PBEsol predicts that Cu2CaP2 (I4/mmm, #139) has a lowest Γ-point phonon frequency excluding acoustic modes (imaginary reported as negative) of -59.43 cm^-1. revPBE predicts that ZrAl2MgO6 (P4/mmm, #123) has a calculated direct gap Eg,dir of 2.701 eV. Experimentally, InSe (3-layer polytype, R3m) has a bulk modulus of 35 GPa (ultrasonic measurement). r2SCAN+D3(BJ)-ATM predicts that β-InSe has an incompressibility of 26 GPa. PBEsol gives Ni2PdPtGe4 (Pm, #6) a density of states N(E) averaged over approximately EF ± 0.2 eV of 0.315 states/eV per atom. In the lab, unstrained CoBa2Se2O6Cl2 (Pnnm) shows a volume of 17.72 Å³/atom (293 K, diffraction). MACE-MPA-0 (machine-learned potential) gives CoBa2Se2O6Cl2 (Pnnm, #58) (uniaxial strain ∥ [010]: -1%) a volume per atom of 18.6 Å^3/atom. PBEsol predicts that Ga2CuSiN4 (P-6m2, #187) has a volume per atom of 10.3 Å^3/atom. Tersoff (force field) gives 27R-SiC (uniaxial strain ∥ [1-100]: +1.2%) a strain energy per atom of 2.248 meV/atom and a stress along the uniaxial loading direction (positive for tension) of 5.931 GPa. MACE-MPA-0 (machine-learned potential) predicts that Pt6MgCaO8 (Pm-3, #200) (+3% equibiaxial strain in (110), other strain components zero) has a strain energy per atom of 25.78 meV/atom and a mean in-plane normal stress in the tension-positive convention of 10.73 GPa. PBE predicts that RbOH (Cmcm, #63) (under biaxial strain of -1% in the (001) plane) has a strain energy per atom of 0.494 meV/atom and a mean in-plane normal stress in the tension-positive convention of -0.270 GPa. rev-vdW-DF2 gives ReCl6 (R-3, #148) (at 6 gigapascals) a volume per atom of 19.8 Å^3/atom. PET-OMat-S (machine-learned potential) gives PdNiZn2 (Pmmm) (+1.2% shear strain between [100] and [001]) a lowest Γ-point phonon frequency excluding acoustic modes (imaginary reported as negative) of 126.6 cm^-1. LDA gives NbVRb2O6 (Fm-3m, #225) a volume per atom of 11.9 Å^3/atom. In experiments on KBr (Fm-3m) at ambient pressure, the volume is 35.94 Å³/atom (diffraction). PBE+D3 predicts that rock-salt KBr (Fm-3m) (at 1 GPa) has a volume per atom of 35.4 Å^3/atom. PBEsol predicts that cubic ZnS (uniaxial strain ∥ [111]: -1%) has a lowest Γ-point phonon frequency excluding acoustic modes (imaginary reported as negative) of 282.2 cm^-1. SevenNet-0 (machine-learned potential) gives ScLuTe2 (R-3m, #166) an E_f of -1.17 eV atom⁻¹. PBEsol gives Hg2Pb2S3Se (P3m1, #156) (at 1.5 gigapascals) a unit cell dimension a of 4.207 Å, a c-axis lattice parameter of 15.38 Å, a density of 6.979 g/cm3, an average nearest-neighbor distance of 2.637 Å, a distance from selenium to the closest atom in its first coordination shell of 2.611 Å and a first-shell Se bond distance (max.) of 2.611 Å. PBE+D3(BJ) predicts that SbNbAs2Br2 (P-6m2) (on the lattice of SbNbAs2Cl2) has a density of states N(E) averaged over approximately EF ± 0.2 eV of 0.533 states/eV per atom. Experimentally, As (gray, R-3m) has a density of 5.78 g/cm³ (298 K). r2SCAN gives bcc As a density of 6.655 g/cm3, an average nearest-neighbor distance of 2.896 Å, a unit cell dimension a of 3.344 Å and a mean As-site bond distance (CN = 8) of 2.896 Å. PBEsol predicts that Sn2Fe2Ho (I4/mmm, #139) (lattice parameters set to HoRu2Sn2 values) has an average nearest-neighbor distance of 2.734 Å and a mean Fe-site bond distance (CN = 4) of 2.552 Å. LDA gives SnRuBa2O6 (P4/mmm, #123) (under biaxial strain of +1% in the (001) plane) (remark: doubtful) a net spin moment of 0.02 μB per atom. As measured, GeTe (R3m) has a density of 6.14 g/cm³. rev-vdW-DF2 gives GeTe (F-43m) a density of 4.425 g/cm3, an average nearest-neighbor distance of 2.901 Å, a unit cell dimension a of 6.698 Å and a minimum Ge–neighbor distance d_min of 2.901 Å. HSE03 gives cubic Na3SbSe4 a calculated direct gap Eg,dir of 1.627 eV. PBEsol gives ordered In0.5Al0.5P (P-4m2, #115) (uniaxial strain ∥ [001]: +2.4%) a lowest Γ-point phonon frequency excluding acoustic modes (imaginary reported as negative) of 97.70 cm^-1 and a one-third of the trace of the high-frequency dielectric tensor of 9.610. PBE gives Mo2Ru3 (P-3m1) (at 10 GPa) a density of states N(E) averaged over approximately EF ± 0.2 eV of 0.955 states/eV per atom. Experimentally, unstrained NaS (R-3m) has a volume of 26.23 Å³/atom (diffraction). PBE+D4 gives beta-NaS (uniaxial strain ∥ [0001]: +1%) a volume per atom of 22.0 Å^3/atom. SevenNet-l3i5+D3(BJ) (machine-learned potential) gives Sr2BrI3 (P3m1) an arithmetic mean of the Voigt and Reuss shear moduli of 5.48 GPa, a VRH-averaged elastic modulus E of 14.34 GPa, an elastic stiffness constant C11 of 24.69 GPa, an elastic stiffness constant C12 of 10.32 GPa, an elastic stiffness constant C13 of 8.75 GPa and an elastic stiffness constant C33 of 13.26 GPa. PBEsol gives MnRbCsF6 (F-43m, #216) an E_f of -2.73 eV atom⁻¹. PBEsol gives tetragonal ZrOS (P4/nmm, #129) (uniaxial strain ∥ [110]: -1%) (remark: doubtful) a low-frequency dielectric constant of 21.2. PBE predicts that SnZnO3 (C2/m, #12) (at 3 gigapascals) (remark: doubtful: the differences between the cells may be largely numerical noise or rounding) has a direction-averaged hole mass mh (harmonic mean) of 2.977 m_0. revPBE predicts that TiSnPb2O6 (P4mm, #99) (under biaxial strain of -1% in the (001) plane) has a calculated band-gap energy of 2.20 eV. Experimentally, ZrSiO4 (phase not stated) has a bulk modulus of 228 GPa. PBE gives ZrSiO4 (F-43m, #216) an incompressibility of 102 GPa. PBEsol gives GaCuAuLi (F-43m, #216) a volume per atom of 13.8 Å^3/atom.